DFT results

Calculations on the barium zirconium lead oxide Ba₂ZrPbO₆ (P4/mmm) (uniaxially strained by +2% along [001], zero transverse strain) with PBEsol (remark: doubtful) yield a directionally averaged hole effective mass (harmonic mean) of 1.526 m0 and an elastic strain energy of 4.778 meV per atom.
With PBEsol+D3(BJ), we obtain for the gallium aluminum nitride Ga₅AlN₆ (P3m1) ((0001)-plane biaxial strain: -0.5%) a calculated minimum direct energy gap of 2.230 eV.
Calculations on antifluorite Rb₂S (P = 3 GPa) with PBEsol (remark: without LO-TO splitting) yield a highest phonon wavenumber at q = 0 (without LO–TO splitting) of 187 cm-1.
Calculations on InBN₂ (P3m1) with GW (G0W0@PBE) yield a calculated Eg of 1.62 eV.
With vdW-DF-C09, we obtain for Ba2AlTaO6 (Fm-3m) a wavenumber of the lowest-lying optical phonon at the Brillouin zone centre (negative if imaginary) of 143.6 cm-1.
With PBE, we obtain for Ca₃SiS (P3m1) a calculated minimum direct energy gap of 0.833 eV.
Calculations on a sheet of Sn3S2Se4 (-0.8% biaxial strain in its plane) with PBE yield a calculated Eg of 0.85 eV.
With PBE, we obtain for rhombohedral BiFeO₃ a lattice parameter a of 5.629 Å, a c-axis lattice parameter of 14.03 Å, a density of 8.096 g/cc, a nearest-neighbor distance averaged over all atoms of 2.033 Å, a minimum first-shell coordination distance d_min of Fe of 1.967 Å and a first-shell Fe bond distance (max.) of 2.162 Å. As measured, BiFeO3 (R3c) has a = 5.579, c = 13.869 Å (rhombohedrally distorted perovskite, hexagonal setting, X-ray diffraction) and a density of 8.33 g/cm³ (rhombohedral R3c, powder, X-ray density, XRD Rietveld).